Computed values

We ran r2SCAN meta-GGA on Pd (palladium) (Fm3̄m, no. 225) and found that its volume is 15.0 Å³ per atom. In experiments on Pd (Fm-3m), the volume is 14.75 Å³/atom (diffraction).
When high quartz (silicon dioxide) ((112̄0) in-plane biaxial strain of +2%) is calculated with BKS (force field), the volume is 14.0 Å³ per atom. As measured, unstrained SiO2 (P6222) has a volume of 13.23 Å³/atom (diffraction).
We ran MACE-MPA-0 (machine-learned potential) on antifluorite sodium selenide (Fm3̄m, no. 225) (-1% uniaxial deformation along [001]) and found that its volume is 26.6 Å³ per atom. As measured, unstrained Na2Se (Fm-3m) has a volume of 26.31 Å³/atom (diffraction).
When Al₂TaTi (Cmmm, no. 65) is calculated with DFT-LDA, the volume is 15.6 Å³ per atom.